Calculated properties

[DFT-PBE] ScAlP2 (P3m1): mean atomic volume = 23.5 Å^3/atom
[PET-OMat-S (machine-learned potential)] orthorhombic CoNiB2 (Pmn2_1): mean atomic volume = 7.9 Å^3/atom
[PET-OMAD-S (machine-learned potential)] monoclinic AlIn7N8 (Pm): mean atomic volume = 14.8 Å^3/atom
[DFT (r2SCAN)] wurtzite GaN (P63mc), +2.4% uniaxial strain along [1-100]: mean atomic volume = 11.6 Å^3/atom [observed: unstrained GaN (P63mc): volume = 11.52 Å³/atom (diffraction)]
[MACE-MPA-0 (machine-learned potential)] MgZn3S4 (Pmm2): mean atomic volume = 20.9 Å^3/atom
[MACE-MPA-0 (machine-learned potential)] trigonal AlCuO2 (P3m1): mean atomic volume = 11.7 Å^3/atom [observed: AlCuO2 (R-3m): volume = 10.04 Å³/atom (diffraction)]
[rev-vdW-DF2] hexagonal SnMo3S8 (P-6m2): mean atomic volume = 18.9 Å^3/atom
[SCAN] NaCl-type SnSb, uniaxially strained by -1% along [001]: mean atomic volume = 28.4 Å^3/atom [observed: unstrained SnSb (Fm-3m): volume = 28.79 Å³/atom (diffraction)]
[PET-OMAD-S (machine-learned potential)] wurtzite CdSe (P63mc), -2.4% biaxial strain in the (0001) plane: mean atomic volume = 27.4 Å^3/atom [observed: unstrained CdSe (P63mc): volume = 28.05 Å³/atom (diffraction)]
[DFT-PBEsol] diamond cubic Si: mean atomic volume = 20.1 Å^3/atom [observed: volume = 20.02 Å³/atom (300 K, diffraction)]
[DFT-PBEsol] trigonal ZrHfO2 (P321): mean atomic volume = 12.4 Å^3/atom
[DFT-PBEsol] cubic HfSrO3 (Pm-3m), pressure: 2 GPa: mean atomic volume = 13.8 Å^3/atom
[DFT (LDA)] trigonal PtRb2C2 (P-3m1): mean atomic volume = 24.4 Å^3/atom [observed: volume = 26.08 Å³/atom (diffraction)]
[PET-MAD-S 1.6 (machine-learned potential)] rhombohedral CoFe4 (R-3m), biaxial ε∥ = -1.2%, (0001) plane: mean atomic volume = 9.6 Å^3/atom
[PBE+D3] 3C-AlN, biaxial ε∥ = +1.6%, (110) plane: mean atomic volume = 10.7 Å^3/atom [observed: unstrained AlN (P63mc): volume = 10.43 Å³/atom (diffraction)]
[PBEsol+D3(BJ)-ATM] tetragonal ZnSe (P4/nmm), biaxial ε∥ = +3%, (001) plane: mean atomic volume = 20.3 Å^3/atom [observed: unstrained ZnSe (F-43m): volume = 22.76 Å³/atom (diffraction)]
[DFT (r2SCAN)] hexagonal PbAg2 (P6/mmm): mean atomic volume = 21.8 Å^3/atom
[DFT-PBEsol] orthorhombic Mg2H2SnO5 (Imm2): mean atomic volume = 13.9 Å^3/atom
[DFT-PBEsol] orthorhombic Ni3Rb2S4 (Fmmm), uniaxially strained by -1.5% along [010]: mean atomic volume = 21.5 Å^3/atom
[PET-OMat-S (machine-learned potential)] orthorhombic Ir2CoSi6 (Immm): mean atomic volume = 14.7 Å^3/atom
[DFT-PBE] trigonal ZrHf2Se6 (P-3m1): mean atomic volume = 23.6 Å^3/atom
[DFT-PBEsol] Cd7Si (P4/mmm), +0.5% uniaxial strain along [001]: mean atomic volume = 20.5 Å^3/atom
[MACE-MPA-0 (machine-learned potential)] rhombohedral TiBaO3, uniaxially strained by +2% along [0001]: mean atomic volume = 13.7 Å^3/atom [observed: unstrained TiBaO3 (R3m): volume = 12.83 Å³/atom (diffraction)]
[DFT-PBEsol] cubic Cu2S (Pn-3m): mean atomic volume = 19.3 Å^3/atom [observed: Cu2S (P43212): volume = 15.02 Å³/atom (diffraction)]
[GFN1-xTB (tight binding)] fcc Cu, biaxial ε∥ = -0.8%, (001) plane: mean atomic volume = 13.9 Å^3/atom [observed: unstrained Cu (Fm-3m): volume = 11.50 Å³/atom (diffraction)]
[PET-OMat-S (machine-learned potential)] monoclinic NbSiCSn (Cm): mean atomic volume = 16.6 Å^3/atom
[PBEsol+D3] trigonal AlGaN2 (P3m1): mean atomic volume = 10.9 Å^3/atom
[GFN1-xTB (tight binding)] CuPt-ordered AlGaAs2 (R3m), biaxial ε∥ = +2%, (0001) plane: mean atomic volume = 23.5 Å^3/atom
[PET-OMat-S (machine-learned potential)] tetragonal Ti2LaKO6 (I-42m): mean atomic volume = 12.2 Å^3/atom
[rev-vdW-DF2] trigonal GeBi2Sb2Te7 (P-3m1): mean atomic volume = 32.5 Å^3/atom
[SevenNet-l3i5 (machine-learned potential)] monoclinic NbTi4N5 (C2/m), biaxial ε∥ = -1%, (010) plane: mean atomic volume = 9.8 Å^3/atom
[DFT-PBE] hexagonal Li3P: mean atomic volume = 14.8 Å^3/atom [observed: volume = 14.63 Å³/atom (167 K, diffraction)]